PET-MAD-S 1.6+D3(BJ) (machine-learned potential) run on rhombohedral Sb2Te3 in R-3m finished: incompressibility = 29 GPa [experiment: bulk modulus = 30.2 GPa (powder, high-pressure X-ray diffraction)]
LDA run on tetragonal CuSnO2 in P4mm finished: incompressibility = 59 GPa
PET-OMat-S (machine-learned potential) run on β1-NiZn in P4/mmm finished: incompressibility = 149 GPa
PBE+D3(BJ) run on hexagonal IrS2 in P63/mmc finished: incompressibility = 67 GPa
PET-OMat-S (machine-learned potential) run on GeBiSbSe4 in R3m (remark: doubtful: it relaxed to a cell whose proportions differ from the given one's by over 8%) finished: incompressibility = 37 GPa
PET-OMAD-S (machine-learned potential) run on cuprite Cu2O finished: incompressibility = 124 GPa [experiment: bulk modulus = 110 GPa (cuprite, 300 K, adiabatic)]
MACE-MPA-0 (machine-learned potential) run on CuInSSe in Pmm2 finished: incompressibility = 58 GPa
PET-MAD-S 1.6 (machine-learned potential) run on CsCl-type CsI in Pm-3m finished: incompressibility = 12 GPa [experiment: bulk modulus = 12.9 GPa (cesium chloride, single crystal, from stiffness constants)]
GFN1-xTB (tight binding) run on NaCl-type GaAs, at the lattice parameters of AlAs finished: incompressibility = 143 GPa [experiment: unstrained GaAs (cubic, F-43m): bulk modulus = 75 GPa]
r²SCAN run on trigonal InBNAs in P3m1 finished: incompressibility = 123 GPa
SevenNet-0+D3(BJ) (machine-learned potential) run on orthorhombic Ga2InN3 in Immm finished: incompressibility = 205 GPa
PET-OMat-S (machine-learned potential) run on rhombohedral ordered Mg0.5Hg0.5Ac2Ge in R-3m finished: incompressibility = 42 GPa
PBE+D3 run on CsRbCl2 in R-3m finished: incompressibility = 12 GPa
PBE+D3(BJ) run on tetragonal TiSiS4 in P-4m2 finished: incompressibility = 30 GPa
PET-MAD-S 1.6 (machine-learned potential) run on VWMoSi6 in Fmm2 finished: incompressibility = 191 GPa
SevenNet-l3i5 (machine-learned potential) run on TiTaCSi in R3m finished: incompressibility = 163 GPa